{"formula": "PbSnBr6", "sg": "P312", "xc": "SevenNet-l3i5+D3(BJ) (machine-learned potential)", "second-order elastic constant C44 [GPa]": 2.24, "Poisson's ratio (Hill)": 0.363}
{"formula": "Cs3LiBrICl2", "sg": "P4/mmm", "xc": "PET-OMat-S (machine-learned potential)", "second-order elastic constant C44 [GPa]": 3.90}
{"formula": "V2AgSb3", "sg": "P-4m2", "xc": "PET-OMat-S (machine-learned potential)", "second-order elastic constant C44 [GPa]": 43.05}
{"formula": "fcc iridium", "xc": "PBEsol", "second-order elastic constant C44 [GPa]": 281.8, "Poisson's ratio (Hill)": 0.243, "polycrystalline longitudinal sound velocity [km/s]": 5.610, "aggregate shear-wave velocity VS [km/s]": 3.270, "Debye temperature from elastic wave velocities [K]": 447.1, "experiment": "C44 256 GPa (single crystal, 300 K), Poisson's ratio 0.26 (fcc, 293 K), longitudinal speed of sound 5285 m/s (polycrystal, 293 K), transverse speed of sound 3.29 km/s (polycrystal), Debye temperature 420 K (low-temperature value)"}
{"formula": "wurtzite cadmium(II) telluride", "sg": "P6_3mc", "xc": "Stillinger-Weber (force field)", "second-order elastic constant C44 [GPa]": 18.22, "Poisson's ratio (Hill)": 0.298, "polycrystalline longitudinal sound velocity [km/s]": 3.436, "aggregate shear-wave velocity VS [km/s]": 1.844, "Debye temperature from elastic wave velocities [K]": 189.3, "experiment": "CdTe (cubic, F-43m): Debye temperature 160 K; CdTe (zincblende, F-43m): Poisson's ratio 0.41, longitudinal speed of sound 3.35 km/s, transverse speed of sound 1.7 km/s (300 K)"}
{"formula": "MnCoSSe", "sg": "R3m", "xc": "PET-OMat-S (machine-learned potential)", "remark": "doubtful", "second-order elastic constant C44 [GPa]": 34.74, "highest zone-center phonon frequency of the computed cell [cm⁻¹]": 272.0, "Poisson's ratio (Hill)": 0.320, "polycrystalline longitudinal sound velocity [km/s]": 4.900, "aggregate shear-wave velocity VS [km/s]": 2.521, "Debye temperature from elastic wave velocities [K]": 334.7}
{"formula": "Al2Rh6Nb3Ti", "sg": "P-3m1", "xc": "PET-OMat-S (machine-learned potential)", "second-order elastic constant C44 [GPa]": 4.96, "Poisson's ratio (Hill)": 0.457}
{"formula": "Ru2ZrBa3O9", "sg": "P4/mmm", "xc": "MACE-MPA-0 (machine-learned potential)", "second-order elastic constant C44 [GPa]": 73.88, "Poisson's ratio (Hill)": 0.302, "polycrystalline longitudinal sound velocity [km/s]": 6.147, "aggregate shear-wave velocity VS [km/s]": 3.277, "Debye temperature from elastic wave velocities [K]": 450.7}
{"formula": "rubidium hexafluorotitanate(IV)", "sg": "P-3m1", "xc": "PET-MAD-S 1.6 (machine-learned potential)", "second-order elastic constant C44 [GPa]": 14.56, "Poisson's ratio (Hill)": 0.267, "polycrystalline longitudinal sound velocity [km/s]": 3.753, "aggregate shear-wave velocity VS [km/s]": 2.118, "Debye temperature from elastic wave velocities [K]": 278.8}
{"formula": "KRuMnAs2", "sg": "I-4m2", "xc": "PET-OMat-S (machine-learned potential)", "second-order elastic constant C44 [GPa]": 18.58}
{"formula": "ordered Na0.6Li0.4F", "sg": "R-3m", "xc": "PET-MAD-S 1.6 (machine-learned potential)", "second-order elastic constant C44 [GPa]": 38.63}
{"formula": "TaTiCSi", "sg": "R3m", "xc": "MACE-MPA-0 (machine-learned potential)", "second-order elastic constant C44 [GPa]": 54.03, "Poisson's ratio (Hill)": 0.337, "polycrystalline longitudinal sound velocity [km/s]": 5.462, "aggregate shear-wave velocity VS [km/s]": 2.707, "Debye temperature from elastic wave velocities [K]": 379.6}
{"formula": "Zn3V", "sg": "Pm-3m", "xc": "WC", "second-order elastic constant C44 [GPa]": 107.2, "Poisson's ratio (Hill)": 0.262, "polycrystalline longitudinal sound velocity [km/s]": 5.693, "aggregate shear-wave velocity VS [km/s]": 3.233, "Debye temperature from elastic wave velocities [K]": 451.4}
{"formula": "face-centered cubic titanium", "xc": "r²SCAN+rVV10", "second-order elastic constant C44 [GPa]": 67.77}
{"formula": "L12 Ir3Nb", "xc": "PBE", "second-order elastic constant C44 [GPa]": 251.0, "Poisson's ratio (Hill)": 0.231, "polycrystalline longitudinal sound velocity [km/s]": 5.680, "aggregate shear-wave velocity VS [km/s]": 3.360, "Debye temperature from elastic wave velocities [K]": 449.0}
{"formula": "ZnLa", "sg": "Pm-3m", "case": "fixed YZn cell", "xc": "PBE", "second-order elastic constant C44 [GPa]": 52.14, "direction-averaged Drude plasma frequency [eV]": 5.682, "directionally averaged resistivity–mean free path product [10⁻¹⁶ Ω m²]": 9.387, "Poisson's ratio (Hill)": 0.338, "polycrystalline longitudinal sound velocity [km/s]": 4.051, "aggregate shear-wave velocity VS [km/s]": 2.005}